Crystal, Space group, Case, expt., Theory, Remark, Result
PtSeTe, P3m1, -, -, MACE-MPA-0 (machine-learned potential), -, average volume per atom 23.9 Å3/atom
NbWSi4, C2/m, "(100) surface, 8.0 Å film", -, DFT (PBEsol), -, γ_surf 2.34 J/m2
Ca₂SbCl(112̄0) slab, "P3m1, no. 156", slab thickness = 11.4 Å, -, r2SCAN+rVV10, -, conduction band minimum below the vacuum level 2.62 eV
InAl₃N₄, "P3m1, no. 156", -, -, DFT (PBE), -, a-axis lattice constant 3.229 Å; unit-cell parameter c 10.55 Å
RbBSe₃(001) slab, "P2₁/c, no. 14", slab thickness = 5.9 Å, -, r2SCAN meta-GGA, -, average nearest-neighbor distance 2.282 Å; vertical distance between the film's topmost and bottommost nuclei 7.242 Å; closest atom–atom distance 1.888 Å
MgBi2O6, P42/mnm, "(100) surface, 4.9 Å film", -, r2SCAN0, -, valence band maximum below the vacuum level 9.63 eV
Ga₃PAs₂(010) slab, "Imm2, no. 44", slab thickness = 5.9 Å, -, HSE06@PBE, -, conduction band minimum below the vacuum level 4.59 eV
CdZn2O3, Imm2, "(010) surface, 20.0 Å film", -, SevenNet-l3i5+D3(BJ) (machine-learned potential), -, γ_surf 1.14 J/m2
CaN₂ (calcium diazenide), -, "slab model of the (100) surface, thickness ≈ 9 Å, Mg substituted for the outermost Ca", -, PBE+D3, -, electron work function 2.91 eV
GaAlO₃, "R3̄, no. 148", -, "GaAlO3 (alloy, R-3c): band gap = 6.45 eV (film, XPS energy-loss onset)", HSE06@PBE, -, theoretical energy gap 5.47 eV
NaLiIn₂Te₄, "I422, no. 97", -, -, DFT (PBEsol), doubtful: the cell and its end members may not have kept one structure, mixing energy relative to NaInTe₂ and LiInTe₂ in the I4/mcm structure 2.507 meV atom⁻¹
GaSb (gallium antimonide), -, "point defect Va_Ga×, 32-atom simulation cell", -, PW91, -, theoretical HOMO-LUMO energy gap ΔEHL 0.000 eV
NiAgCu2, I-4m2, "(100) surface, 3.7 Å film", -, DFT (PBEsol), -, average DOS within approximately ±0.2 eV of the Fermi level 0.655 states/eV per atom
MgAg₅Cd₄, "P4/mmm, no. 123", "point defect Pd_Ag (site 2 of 3), 20% Pd doping", -, DFT (PBEsol), -, a-axis lattice constant 3.284 Å; unit-cell parameter c 16.42 Å; mean distance between the dopant and its 14 nearest neighbours 2.992 Å; relative variation of the volume per atom -1.819 %
ScCdSn, P-62m, -, -, SevenNet-0 (machine-learned potential), -, formation enthalpy -0.39 eV/atom
Hf₂SnGeO₈, "Cmmm, no. 65", "point defect Va_O× (next to 1 Ge and 2 Hf), 24-atom simulation cell", -, HSE06@PBE, -, theoretical max. energy gap near EF 3.155 eV; theoretical HOMO-LUMO energy gap ΔEHL 3.155 eV
vulcanite (copper monotelluride), -, "2D sheet, 2-layer-thick film", -, PBEsol+D3(BJ), -, average DOS within approximately ±0.2 eV of the Fermi level 0.343 states/eV per atom
HfTiS₂Se₂, "P2/m, no. 10", "2D sheet, 3-layer-thick film", -, PBE+D3(BJ), -, electron work function 5.46 eV
orthorhombic copper monosulfide(001) slab, -, slab thickness = 21.9 Å, -, DFT (PBEsol), -, average DOS within approximately ±0.2 eV of the Fermi level 0.250 states/eV per atom
MgSiN2, R-3m, "Au substituting for Mg, 1 in 7", -, SevenNet-l3i5 (machine-learned potential), -, ΔE_sub 5.93 eV
NbVN2, P3m1, "(11-20) surface, 7.8 Å film", -, DFT (PBE), -, average DOS within approximately ±0.2 eV of the Fermi level 0.560 states/eV per atom
Sb₂Te₃ (antimony(III) telluride), -, 2D sheet, -, DFT (PBE), -, theoretical max. energy gap near EF 0.669 eV; theoretical HOMO-LUMO energy gap ΔEHL 0.669 eV
Ta₃NbC₄, "I4/mmm, no. 139", "point defect Va_Nb×, 32-atom host supercell, chemical potentials taken from the elemental phases", -, r2SCAN meta-GGA, doubtful, defect formation enthalpy ΔHf 4.02 eV
hexagonal lithium phosphide, "P6₃/mmc, no. 194", -, -, PBE+D3, doubtful: it includes the strain energy of another functional's geometry, formation enthalpy -0.78 eV/atom